According to r²SCAN, MgVSiO4 (space group Imma, No. 74) has an atomic volume of 9.7 Å3/atom.
At the r²SCAN+rVV10 level, MoMn3AlAs4 (space group P3m1, No. 156) shows an atomic volume of 18.7 Å3/atom.
According to r²SCAN, pseudobrookite Fe2TiO5 has an atomic volume of 11.3 Å3/atom. Measurements on it find a volume of 11.32 Å³/atom (diffraction).
According to r²SCAN, Y2TaO5 (space group P42/m, No. 84) has an atomic volume of 13.7 Å3/atom.
At the r²SCAN+U level, NiVCl6 (space group R3) shows an atomic volume of 23.9 Å3/atom.
At the r²SCAN level, HfFe2Pd5 (space group I4/mmm) shows an atomic volume of 14.8 Å3/atom.
According to r²SCAN+rVV10, PtF3 (space group P-1, No. 2) has an atomic volume of 13.6 Å3/atom.
At the r²SCAN level, Ga5RuO4 (space group P21/c, No. 14) shows an atomic volume of 11.8 Å3/atom.